DFT results

Formula	Symmetry	Case	Method	Remark	Result	experiment
Li2VSe2	P-4m2	in the ferromagnetic phase	PBEsol	-	a 4.161 angstrom; c-axis length 5.924 angstrom; crystallographic density Dx 3.606 g/cm³; avg. NN distance rNN 2.525 angstrom	-
Li2ZrMoO4	P-6m2	(0001) in-plane biaxial strain of +3%	PBEsol	-	a 3.021 angstrom; c-axis length 10.35 angstrom; crystallographic density Dx 5.378 g/cm³; avg. NN distance rNN 2.087 angstrom; distance from zirconium to the closest atom in its first coordination shell 2.217 angstrom; longest Zr–neighbour distance in the first coordination sphere 2.217 angstrom	-
rock-salt titanium carbide	Fm-3m	-	PBEsol	-	a 4.298 angstrom; crystallographic density Dx 5.010 g/cm³; avg. NN distance rNN 2.149 angstrom	a = 4.329 Å (face-centred cubic), density 4.91 g/cm³ (293 K)
La2VO5	I4/m	-	PBE+U	-	a 8.891 angstrom; c-axis length 6.060 angstrom	-
CdZnS2	P3m1	-	PBEsol	-	a 3.932 angstrom; c-axis length 6.518 angstrom; crystallographic density Dx 4.602 g/cm³; avg. NN distance rNN 2.371 angstrom; distance from zinc to the closest atom in its first coordination shell 2.315 angstrom; longest Zn–neighbour distance in the first coordination sphere 2.376 angstrom	-
ZnIn2	I4/mcm	+0.8% axial strain in the [001] direction	PBE	-	a 7.016 angstrom; c-axis length 5.621 angstrom; crystallographic density Dx 7.081 g/cm³; avg. NN distance rNN 2.936 angstrom; distance from indium to the closest atom in its first coordination shell 2.998 angstrom; longest In–neighbour distance in the first coordination sphere 3.746 angstrom	-
In5AlP4As2	Cm	-	PBEsol	-	a 21.62 angstrom; lattice parameter b 4.155 angstrom; c-axis length 7.191 angstrom; crystallographic density Dx 4.768 g/cm³; avg. NN distance rNN 2.503 angstrom; β (conventional cell) 109.4 °	-
Fe2PtNi	Pmmm	-	PBEsol	-	a 2.615 angstrom; lattice parameter b 3.612 angstrom; c-axis length 5.151 angstrom; crystallographic density Dx 12.47 g/cm³; avg. NN distance rNN 2.482 angstrom; distance from platinum to the closest atom in its first coordination shell 2.575 angstrom	-
hexagonal lanthanum oxysulfide	-	-2.4% axial strain in the [0001] direction	PBEsol	-	a 4.045 angstrom; c-axis length 6.707 angstrom; crystallographic density Dx 5.974 g/cm³; avg. NN distance rNN 2.486 angstrom; distance from lanthanum to the closest atom in its first coordination shell 2.360 angstrom; longest La–neighbour distance in the first coordination sphere 2.414 angstrom	unstrained La2O2S (P-3m1): density 5.77 g/cm³; unstrained La2O2S (hexagonal, P-3m1): a = 4.062, c = 6.943 Å
LaMnSi2	Cmcm	(100) in-plane biaxial strain of +1.2%	PBE	-	a 4.119 angstrom; lattice parameter b 17.94 angstrom; c-axis length 4.074 angstrom; crystallographic density Dx 5.516 g/cm³; avg. NN distance rNN 2.581 angstrom; distance from manganese to the closest atom in its first coordination shell 2.389 angstrom	LaMnSi2 (Cmcm): a = 4.191, b = 17.68, c = 4.073 Å (powder X-ray diffraction, on the paper's own axes)
TaSiC2	P6_3mc	-	PBE	-	a 3.216 angstrom; c-axis length 11.14 angstrom; crystallographic density Dx 7.758 g/cm³; avg. NN distance rNN 1.972 angstrom	-
MgSnO2	I4mm	-	PBE+D3(BJ)	-	a 3.847 angstrom; c-axis length 9.207 angstrom; crystallographic density Dx 4.266 g/cm³; avg. NN distance rNN 2.064 angstrom	-
AuCu3O8	Amm2	-	PBE+D3(BJ)	doubtful	a 9.167 angstrom; longest O–neighbour distance in the first coordination sphere 2.047 angstrom	-
ScTlSe2	R-3m	-2.4% axial strain in the [0001] direction	PBEsol	-	a 3.931 angstrom; c-axis length 22.21 angstrom; crystallographic density Dx 6.824 g/cm³; avg. NN distance rNN 2.825 angstrom; distance from thallium to the closest atom in its first coordination shell 3.179 angstrom; longest Tl–neighbour distance in the first coordination sphere 3.179 angstrom	unstrained ScTlSe2 (R-3m): a = 3.937, c = 23.194 Å (powder)
LaLuY2O6	Pm	-2% axial strain in the [010] direction	r2SCAN	-	a 5.888 angstrom; lattice parameter b 3.598 angstrom; c-axis length 6.641 angstrom; crystallographic density Dx 6.940 g/cm³; avg. NN distance rNN 2.265 angstrom; distance from oxygen to the closest atom in its first coordination shell 2.163 angstrom	-
rock-salt cesium bromide	Fm-3m	-	PBEsol	-	a 7.202 angstrom; crystallographic density Dx 3.784 g/cm³; avg. NN distance rNN 3.601 angstrom	a = 7.23 Å (β, rock-salt); CsBr (Pm-3m): density 4.44 g/cm³ (Tl-activated scintillator)